Computed values

AlIn4Sb5 in No. 119, +1.5% [110]/[001] shear strain by DFT (r2SCAN) => calculated direct band gap 0.340 eV
Ca4Cd2SbAsBi2 in Cm by RS-DDH => calculated direct band gap 0.662 eV
potassium tellurate in No. 139 by PBEsol0 => calculated direct band gap 4.523 eV
Al6As2PSb3 in No. 156, -1.5% isotropic strain within the (0001) plane by DFT-PBEsol => calculated direct band gap 0.337 eV
stannite Cu2HgS4Sn, +2% strain applied along the [110] axis by hybrid DFT (HSE06) => calculated direct band gap 0.667 eV [experiment: unstrained Cu2HgS4Sn (I-42m): band gap 0.83 eV (powder, UV/Vis/NIR diffuse reflectance)]
BaCd2O4Rb2 in No. 12 by DFT-PBEsol => calculated direct band gap 1.488 eV
AlAsO8SbY in No. 119, cell parameters taken from YScSbAsO8 by HISS => calculated direct band gap 4.226 eV
2H-tungsten diselenide by r2SCAN+rVV10 => calculated direct band gap 1.598 eV [experiment: smallest direct gap 1.69 eV (0 K, reflectance of the A exciton)]
AlCdGaSe3Te in No. 1 by hybrid DFT (HSE06) => calculated direct band gap 2.520 eV
BaNbBiO6 in P312 by r2SCAN0+SOC => calculated direct band gap 4.096 eV
K2LiScI2Br4 in I4/m, -0.75% biaxial strain in the (110) plane by hybrid DFT (HSE06) => calculated direct band gap 4.111 eV
Al2BGaN4 in No. 82, -1% isotropic strain within the (001) plane by hybrid DFT (HSE06) => calculated direct band gap 4.387 eV
barium triselenide in No. 127 by rev-vdW-DF2 => calculated direct band gap 0.962 eV [experiment: BaSe3 (P-421m): smallest direct gap 1.7 eV (powder, optical absorption edge)]
As2Ga6InP5 in No. 160 by hybrid DFT (HSE06) => calculated direct band gap 1.302 eV
Cd4SSe3 in No. 160 by hybrid DFT (HSE06) => calculated direct band gap 1.558 eV
CdTe4Zn3 in No. 156 by DFT-PBEsol => calculated direct band gap 0.882 eV